{"formula": "AlB2N3", "sg": "Cm", "case": "-1.2% biaxial strain in the (001) plane", "xc": "rev-vdW-DF2", "cell length a [Å]": 4.584, "lattice parameter b [Å]": 7.846, "c [Å]": 3.190, "ρ_calc [g/cm^3]": 2.824, "average nearest-neighbor distance [Å]": 1.510, "shortest bond length from Al to its first coordination sphere [Å]": 1.827}
{"formula": "ordered Ta0.2Nb0.8N", "sg": "R-3m, no. 166", "xc": "PET-OMAD-S (machine-learned potential)", "ΔH_f [eV atom⁻¹]": -1.17}
{"formula": "GeSi3", "sg": "P-4m2", "xc": "GW (G₀W₀@PBEsol)", "theoretical E_g (direct) [eV]": 1.139}
{"formula": "magnesium difluoride", "sg": "Pa-3, no. 205", "case": "external pressure of 20 GPa", "xc": "r2SCAN meta-GGA", "remark": "doubtful", "directional harmonic mean hole mass ⟨1/m_h*⟩⁻¹ [m₀]": 2.669}
{"formula": "wurtzite Si0.5Ge0.5", "expt.": "Si0.5Ge0.5 (diamond-type random alloy, Fd-3m): highest zone-centre phonon = 490 cm⁻¹ (film, 300 K, Raman scattering)", "xc": "DFT (PBEsol)", "remark": "without LO-TO splitting", "highest Γ-point phonon frequency [cm⁻¹]": 407}
{"formula": "ordered W0.25Mo0.75Se2", "sg": "Pm, no. 6", "xc": "DFT-LDA", "ΔH_f [eV atom⁻¹]": -0.57}
{"formula": "cubic barium metastannate", "sg": "Pm-3m, no. 221", "case": "(111)-plane biaxial strain: -1.5%", "xc": "r2SCAN meta-GGA", "total energy per atom referenced to zero strain [meV per atom]": 7.258, "mean in-plane normal stress in the tension-positive convention [GPa]": -5.243}
{"formula": "intermetallic Fe2CoNi", "sg": "P4/mmm, no. 123", "case": "constrained to the Fe2CoPd lattice", "xc": "EAM (force field)", "lowest ω_opt(Γ) (< 0 if imaginary) [cm⁻¹]": 147.6}
{"formula": "TiSeTe", "case": "free-standing 2D crystal", "xc": "RPBE", "theoretical E_g (direct) [eV]": 0.684}
{"formula": "ordered In0.75Ga0.25P", "sg": "P-43m, no. 215", "xc": "MACE-MPA-0 (machine-learned potential)", "ΔE vs. Amm2 order [meV per atom]": -7.420}
{"formula": "niobium tungsten molybdenum selenide NbW2MoSe8", "sg": "Pmm2, no. 25", "case": "under uniaxial strain of +3% in the [001] direction", "xc": "GFN1-xTB (tight binding)", "density of electronic states g(E) within roughly 0.4 eV on either side of the Fermi level [states/eV per atom]": 0.302, "total energy per atom referenced to zero strain [meV per atom]": 6.939, "uniaxial stress (+ tensile, − compressive) [GPa]": 3.791}
{"formula": "intermetallic Pd2Mg3", "sg": "P-3m1, no. 164", "case": "constrained to the Pd2In3 lattice", "xc": "LDA (VWN)", "density of electronic states g(E) within roughly 0.2 eV on either side of the Fermi level [states/eV per atom]": 0.387}
{"formula": "ordered Rb0.5Na0.5H", "sg": "P4/mmm, no. 123", "xc": "r2SCAN meta-GGA", "atomic volume [A^3/atom]": 21.4}
{"formula": "Mg3ZnO4", "sg": "Imm2", "xc": "rigid-ion Morse (force field)", "atomic volume [A^3/atom]": 11.2}
{"formula": "rhombohedral elemental antimony", "case": "(0001)-plane biaxial strain: +1.2%", "xc": "DFT (PBE)", "total energy per atom referenced to zero strain [meV per atom]": 2.606, "mean in-plane normal stress in the tension-positive convention [GPa]": 1.071}
{"formula": "strontium titanium tin oxide Sr2TiSnO6", "sg": "P4/mmm, no. 123", "case": "external pressure of 4 GPa", "xc": "PBE+U", "atomic volume [A^3/atom]": 12.8}
{"formula": "tungsten chromium nitride WCrN", "sg": "P4/nmm, no. 129", "case": "constrained to the NbCrN lattice", "xc": "DFT (PBE)", "average nearest-neighbor distance [Å]": 2.078, "mean distance d_avg of the 5 nearest atoms from the W site [Å]": 2.194}
{"formula": "trimagnesium diarsenide", "sg": "Pn-3m, no. 224", "case": "constrained to the Mg3P2 lattice", "expt.": "unstrained Mg3As2 (cubic, Ia-3): band gap = 2.6 eV", "xc": "HSE06 hybrid DFT", "theoretical E_g (direct) [eV]": 1.614}
{"formula": "α-TiAu", "xc": "DFT (PBEsol)", "remark": "doubtful", "mean magnitude of the group velocity on the Fermi surface [10⁵ m/s]": 4.246}
{"formula": "potassium magnesium antimonide KMgSb", "sg": "P4/nmm, no. 129", "case": "(001)-plane biaxial strain: -1.5%", "expt.": "unstrained KMgSb (P4/nmm): a = 4.812, c = 8.202 Å (diffraction)", "xc": "DFT-LDA", "cell length a [Å]": 4.649, "c [Å]": 8.149, "ρ_calc [g/cm^3]": 3.491, "average nearest-neighbor distance [Å]": 3.081, "shortest bond length from K to its first coordination sphere [Å]": 3.499, "longest K bond length in the first coordination shell [Å]": 3.704}
{"formula": "ordered Ba0.5Sr0.5O", "sg": "P4/mmm, no. 123", "case": "external pressure of 6 GPa", "xc": "DFT (PBEsol)", "cell length a [Å]": 3.712, "c [Å]": 5.245, "ρ_calc [g/cm^3]": 5.902, "average nearest-neighbor distance [Å]": 2.623, "shortest bond length from Ba to its first coordination sphere [Å]": 2.623, "longest Ba bond length in the first coordination shell [Å]": 2.625}
{"formula": "dysprosium lanthanum nickel carbide DyLaNi2C4", "sg": "Amm2, no. 38", "case": "(001)-plane biaxial strain: +1.2%", "xc": "DFT (PBEsol)", "density of electronic states g(E) within roughly 0.2 eV on either side of the Fermi level [states/eV per atom]": 0.987, "spin polarisation of the electronic states near the Fermi level [%]": -70.18, "highest spin magnetic moment among all atomic sites [Bohr magnetons]": 4.697, "total energy per atom referenced to zero strain [meV per atom]": 2.928, "mean in-plane normal stress in the tension-positive convention [GPa]": 3.055}
{"formula": "TaMoS4", "sg": "P-6m2", "case": "-0.75% biaxial strain in the (0001) plane", "xc": "rev-vdW-DF2", "cell length a [Å]": 3.222, "c [Å]": 12.27, "ρ_calc [g/cm^3]": 6.100, "average nearest-neighbor distance [Å]": 2.438, "shortest bond length from Ta to its first coordination sphere [Å]": 2.454, "longest Ta bond length in the first coordination shell [Å]": 2.454}
{"formula": "Al3B3N4P2", "sg": "Cm, no. 8", "xc": "DFT-LDA", "ΔH_f [eV atom⁻¹]": -0.65}
{"formula": "sodium copper titanium nitride NaCuTiN2", "sg": "P-4m2, no. 115", "xc": "DFT (PBEsol)", "remark": "doubtful", "m_e* [m₀]": 0.41}
{"formula": "cobalt triantimonide skutterudite", "expt.": "bulk modulus = 82 GPa (skutterudite, 298 K, 95% dense)", "xc": "PET-OMAD-S (machine-learned potential)", "bulk modulus B [GPa]": 88}
{"formula": "HfSSe", "sg": "P3m1, no. 156", "case": "under uniaxial strain of +1.5% in the [1-100] direction", "xc": "PBE+D3(BJ)", "total energy per atom referenced to zero strain [meV per atom]": 1.911, "uniaxial stress (+ tensile, − compressive) [GPa]": 1.839}
{"formula": "AgO4I", "sg": "I-42m, no. 121", "case": "(001)-plane biaxial strain: +1.6%", "xc": "PBE+D3(BJ)", "remark": "doubtful", "c [Å]": 7.067, "average nearest-neighbor distance [Å]": 1.946, "shortest bond length from O to its first coordination sphere [Å]": 1.843, "longest O bond length in the first coordination shell [Å]": 1.843}
{"formula": "4H-carborundum", "case": "(0001)-plane biaxial strain: -2.4%", "xc": "PET-OMAD-S+D3(BJ) (machine-learned potential)", "total energy per atom referenced to zero strain [meV per atom]": 22.54, "mean in-plane normal stress in the tension-positive convention [GPa]": -15.38}
{"formula": "ordered Sn0.5Ge0.5S", "sg": "Pmn21, no. 31", "case": "shear strain of +3% between the [001] and [010] directions", "xc": "rev-vdW-DF2", "directional harmonic mean hole mass ⟨1/m_h*⟩⁻¹ [m₀]": 0.341, "total energy per atom referenced to zero strain [meV per atom]": 1.528, "shear stress τ [GPa]": 0.715}
{"formula": "ordered Mg0.5Zn0.5Se", "sg": "P3m1, no. 156", "xc": "GW (G₀W₀@PBE)", "theoretical E_g (direct) [eV]": 2.697}
{"formula": "intermetallic Au3In4", "sg": "I4/mmm, no. 139", "xc": "DFT-LDA", "ΔH_f [eV atom⁻¹]": -0.10}